Calculated properties

PET-OMat-S (machine-learned potential) gives Mn$_{3}$Co$_{4}$Ge [I4/mmm, tetragonal] (+1.6% biaxial strain in (100), no Poisson relaxation) (remark: without LO-TO splitting) a highest Γ-point phonon frequency of 274 1/cm. LDA predicts that cubic TiO$_{2}$ [Fm$\bar{3}$m, cubic] (remark: without LO-TO splitting) has a highest Γ-point phonon frequency of 601 1/cm. Measurements on TiO2 (rutile, P42/mnm) find a highest zone-centre phonon of 826 cm⁻¹ (B2g, highest Raman-active mode). PBEsol gives WSiGe [P3212] (on the lattice of TaSiGe) (remark: without LO-TO splitting) a highest Γ-point phonon frequency of 349 1/cm. PET-OMat-S (machine-learned potential) gives Mn2IrIn [F-43m] (remark: not the ground state; without LO-TO splitting) a highest Γ-point phonon frequency of 205 1/cm. r2SCAN+D3(BJ) gives SiCl$_{4}$ [I$\bar{4}$2m, tetragonal] (remark: without LO-TO splitting) a highest Γ-point phonon frequency of 593 1/cm. PBEsol predicts that TaMn$_{4}$Ru [F$\bar{4}$3m, cubic] (remark: without LO-TO splitting) has a highest Γ-point phonon frequency of 313 1/cm. PET-OMAD-S+D3(BJ) (machine-learned potential) predicts that HgMgSe$_{2}$ [Pmc2$_{1}$, orthorhombic] (remark: without LO-TO splitting) has a highest Γ-point phonon frequency of 296 1/cm. PBEsol gives R-Nb$_{2}$O$_{5}$ [C2/m, monoclinic] (remark: without LO-TO splitting) a highest Γ-point phonon frequency of 813 1/cm. As measured, it has a highest zone-centre phonon of 995 cm⁻¹ (N, 298 K). PET-MAD-S 1.6 (machine-learned potential) gives ScWN$_{3}$ [Pmc2$_{1}$, orthorhombic] (remark: without LO-TO splitting) a highest Γ-point phonon frequency of 921 1/cm. EAM (force field) gives CoPdNi$_{4}$ [Cmmm, orthorhombic] (+1.5% equibiaxial strain in (001)) (remark: without LO-TO splitting) a highest Γ-point phonon frequency of 290 1/cm. PBEsol predicts that Sr$_{2}$LaNi [P4mm, tetragonal] (remark: without LO-TO splitting) has a highest Γ-point phonon frequency of 142 1/cm. r2SCAN gives Ba2SrH3O3Br3 [R3] (+2% uniaxial strain along [11-20]) (remark: without LO-TO splitting) a highest Γ-point phonon frequency of 3735 1/cm. HSE06 predicts that TiNbSi$_{2}$As$_{2}$ [P4mm, tetragonal] (remark: without LO-TO splitting) has a highest Γ-point phonon frequency of 427 1/cm. r2SCAN predicts that MgBi$_{2}$O$_{6}$ [P4$_{2}$/mnm, tetragonal] (+1% equibiaxial strain in (001)) (remark: without LO-TO splitting) has a highest Γ-point phonon frequency of 660 1/cm. SevenNet-l3i5 (machine-learned potential) gives LiZr$_{3}$ [Pmmn, orthorhombic] (remark: without LO-TO splitting) a highest Γ-point phonon frequency of 440 1/cm. HSE06 gives CoSnO2 [P63/mmc] (on the lattice of CrSnO2) (remark: without LO-TO splitting) a highest Γ-point phonon frequency of 564 1/cm. r2SCAN predicts that CaIrRuGe$_{2}$ [I$\bar{4}$m2, tetragonal] (remark: without LO-TO splitting) has a highest Γ-point phonon frequency of 275 1/cm. r2SCAN+D3(BJ) predicts that WTiS$_{2}$Se$_{2}$ [P$\bar{6}$m2, hexagonal] (with the lattice vectors of WNbS$_{2}$Se$_{2}$) (remark: without LO-TO splitting) has a highest Γ-point phonon frequency of 417 1/cm. BEEF-vdW gives CsMgRhCl$_{6}$ [P312, trigonal] (remark: without LO-TO splitting) a highest Γ-point phonon frequency of 316 1/cm. PBEsol predicts that V$_{4}$NiGa [Cmmm, orthorhombic] (remark: without LO-TO splitting) has a highest Γ-point phonon frequency of 307 1/cm. SevenNet-l3i5 (machine-learned potential) gives Pt3InC [Pm-3m] (remark: without LO-TO splitting) a highest Γ-point phonon frequency of 96 1/cm. HSE06 gives MgSb$_{4}$O$_{8}$ [P$\bar{1}$, triclinic] (with the lattice vectors of MgBi$_{4}$O$_{8}$) (remark: without LO-TO splitting) a highest Γ-point phonon frequency of 644 1/cm. r2SCAN+D3(BJ)-ATM predicts that InNbO$_{4}$ [F$\bar{4}$3m, cubic] (remark: without LO-TO splitting) has a highest Γ-point phonon frequency of 992 1/cm. In experiments on InNbO4 (P2/c), the highest zone-centre phonon is 817 cm⁻¹ (powder, Raman spectroscopy). PET-OMAD-S (machine-learned potential) predicts that ZrNi5 [Cmmm] (+1.6% uniaxial strain along [010]) (remark: without LO-TO splitting) has a highest Γ-point phonon frequency of 261 1/cm. HISS predicts that LaTiPt$_{2}$Ga [I$\bar{4}$m2, tetragonal] (remark: without LO-TO splitting) has a highest Γ-point phonon frequency of 245 1/cm. Tersoff (force field) predicts that ZnO [P3m1] (remark: without LO-TO splitting) has a highest Γ-point phonon frequency of 662 1/cm. In the lab, ZnO (P63mc) shows a highest zone-centre phonon of 552 cm⁻¹ (the silent B1 mode, at 10 K, by inelastic neutron scattering, on a single crystal). MACE-MPA-0 (machine-learned potential) gives Zn$_{7}$Se$_{6}$Te [R3m, rhombohedral] (remark: without LO-TO splitting) a highest Γ-point phonon frequency of 226 1/cm. GFN1-xTB (tight binding) predicts that In$_{2}$Ga$_{2}$As$_{3}$Sb [P3m1, trigonal] (-1% equibiaxial strain in (0001)) (remark: without LO-TO splitting) has a highest Γ-point phonon frequency of 252 1/cm. PBEsol predicts that cubic SrF$_{2}$ ([001], [110] shear strain component = +4.5%) (remark: without LO-TO splitting) has a highest Γ-point phonon frequency of 292 1/cm. As measured, unstrained SrF2 (fluorite, Fm-3m) has a highest zone-centre phonon of 383 cm⁻¹ (300 K). SevenNet-0 (machine-learned potential) predicts that MnIrCoSi [F$\bar{4}$3m, cubic] (P = 12 GPa) (remark: without LO-TO splitting) has a highest Γ-point phonon frequency of 299 1/cm. PBEsol gives AgZn$_{5}$ [P$\bar{6}$2m, hexagonal] (remark: without LO-TO splitting) a highest Γ-point phonon frequency of 214 1/cm. r2SCAN gives CuSc$_{4}$AlTe$_{8}$ [P$\bar{4}$2m, tetragonal] (remark: without LO-TO splitting) a highest Γ-point phonon frequency of 305 1/cm.